{"compound": "trigonal CHfN5Zr5", "space_group": "P3m1", "system": "under uniaxial strain of +3% in the [1-100] direction", "method": "AM05", "calculated band gap [eV]": 0.00}
{"compound": "orthorhombic Mg5S6Zn", "space_group": "Cmmm", "method": "DFT (PBE)", "calculated band gap [eV]": 1.34}
{"compound": "tetragonal AlAs4Ga2In", "space_group": "P-4m2", "method": "HSE06@PBE", "calculated band gap [eV]": 1.17}
{"compound": "monoclinic Al2GaP3", "space_group": "Cc", "system": "+3.6% equibiaxial strain in (010)", "method": "HSE06@PBE", "calculated band gap [eV]": 2.10}
{"compound": "Ti2CGa MAX phase", "space_group": "P63/mmc", "method": "DFT (r2SCAN)", "calculated band gap [eV]": 0.00}
{"compound": "trigonal Se4TaZr", "space_group": "P-3m1", "method": "optB88-vdW", "calculated band gap [eV]": 0.00}
{"compound": "orthorhombic BiCa2O6Ta", "space_group": "Pmm2", "method": "PBE0", "calculated band gap [eV]": 3.12}
{"compound": "cubic BaO3Ti", "system": "+1.5% equibiaxial strain in (110)", "experimental value": "unstrained BaO3Ti (Pm-3m): band gap 3.41 eV (thermal gap from high-temperature equilibrium conductivity (above 600 C), conductivity minimum vs PO2)", "method": "GW (G₀W₀@PBE)", "calculated band gap [eV]": 2.86}
{"compound": "GeTi3O8", "space_group": "Pmmm", "method": "DFT (PBE)", "remark": "doubtful", "calculated band gap [eV]": 1.36}
{"compound": "trigonal MnSb2Si", "space_group": "P3m1", "system": "-1.5% equibiaxial strain in (0001)", "method": "DFT (PBE)", "calculated band gap [eV]": 0.00}
{"compound": "tetragonal Al2As2InP", "space_group": "I-4m2", "system": "P = 0.5 GPa", "method": "GW (G₀W₀@PBEsol)", "calculated band gap [eV]": 1.87}
{"compound": "orthorhombic InO4P", "space_group": "Cmmm", "experimental value": "InO4P (Cmcm): band gap 3.8 eV", "method": "DFT (PBEsol)", "calculated band gap [eV]": 1.02}
{"compound": "α-N4Si3", "space_group": "P31c", "experimental value": "optical gap 5.6 eV (powder, diffuse reflectance edge)", "method": "HSE06@PBE", "calculated band gap [eV]": 6.10}
{"compound": "tetragonal LuO4Ta", "space_group": "P-4m2", "method": "HSE06@PBE", "calculated band gap [eV]": 4.51}
{"compound": "hexagonal BN", "system": "+2% (0001) biaxial strain, out-of-plane dimension fixed", "experimental value": "unstrained BN (hexagonal, P63/mmc): band gap 6.0 eV", "method": "DFT (LDA)", "calculated band gap [eV]": 3.23}
{"compound": "vacancy-ordered double perovskite I6PdRb2", "method": "DFT (PBEsol)", "calculated band gap [eV]": 0.00}
{"compound": "rhombohedral ClCsO3", "space_group": "R3m", "system": "lattice fixed to that of RbO3Cl", "method": "DFT (r2SCAN)", "calculated band gap [eV]": 5.51}
{"compound": "rhombohedral ClCs3I3Rb", "space_group": "R-3m", "method": "DFT (PBEsol)", "calculated band gap [eV]": 3.68}
{"compound": "hexagonal ordered Na0.5Li0.5S", "space_group": "P63/mmc", "system": "under uniaxial strain of -1.6% in the [1-100] direction", "method": "PBE0@PBE", "calculated band gap [eV]": 2.63}
{"compound": "rhombohedral AlGaIn2O6", "space_group": "R3", "method": "DFT (LDA)", "calculated band gap [eV]": 1.78}
{"compound": "SnCO4", "space_group": "C2", "system": "at 7.5 GPa", "method": "hybrid DFT (HSE06)", "calculated band gap [eV]": 2.75}
{"compound": "L21 FeRu2Si", "system": "lattice fixed to that of Ru2GeSi", "method": "DFT (LDA)", "calculated band gap [eV]": 0.00}
{"compound": "orthorhombic BP", "space_group": "Fmm2", "experimental value": "BP (adamantine, F-43m): band gap 2.0 eV (300 K)", "method": "hybrid DFT (HSE06)", "calculated band gap [eV]": 0.59}
{"compound": "rock-salt CW", "system": "-1.5% equibiaxial strain in (110)", "experimental value": "unstrained CW (cubic, Fm-3m): band gap 0 eV (a metal, no gap)", "method": "DFT (PBEsol)", "calculated band gap [eV]": 0.00}
{"compound": "Mg2SnGeN4", "space_group": "Pc", "system": "-1% biaxial strain in the (001) plane", "method": "DFT (PBE)", "calculated band gap [eV]": 1.95}
{"compound": "orthorhombic ordered Hf0.75Zr0.25O2", "space_group": "Cmmm", "system": "P = 5 GPa", "method": "PBE0@PBE", "calculated band gap [eV]": 6.17}
{"compound": "AgCrTe2", "space_group": "R3m", "method": "DFT (LDA)", "calculated band gap [eV]": 0.00}
{"compound": "orthorhombic In2O4Zn", "space_group": "Pnma", "system": "P = 3 GPa", "method": "HSE06@PBE", "calculated band gap [eV]": 2.19}
{"compound": "Ca2PbSnF8", "space_group": "P4mm", "method": "HSE06@PBE", "calculated band gap [eV]": 4.32}
{"compound": "trigonal CrN2W", "space_group": "P3m1", "system": "lattice fixed to that of WMoN2", "method": "DFT (PBE)", "calculated band gap [eV]": 0.00}
{"compound": "trigonal LaLuO3", "space_group": "P3m1", "system": "-0.8% equibiaxial strain in (0001)", "experimental value": "unstrained LaLuO3 (perovskite, Pnma): optical gap 5.6 eV", "method": "HSE06@PBE", "calculated band gap [eV]": 6.05}
{"compound": "Cd3ZnTe4", "space_group": "P3m1", "method": "MS2", "calculated band gap [eV]": 0.86}